{"formula": "beta-Y2Si2O7", "sg": "C2/m", "xc": "CHGNet 0.3.0 (machine-learned potential)", "volume per atom [A^3/atom]": 13.4, "measured": "volume = 12.91 Å³/atom (100 K, diffraction)"}
{"formula": "CsCl-type CsBr", "sg": "Pm3̄m", "xc": "optB86b-vdW", "volume per atom [A^3/atom]": 38.9}
{"formula": "Ga₂AlAsSb₂", "sg": "P3m1", "xc": "SevenNet-l3i5 (machine-learned potential)", "volume per atom [A^3/atom]": 27.8}
{"formula": "Sn5Si3", "sg": "P-43m", "xc": "SCAN", "volume per atom [A^3/atom]": 28.8}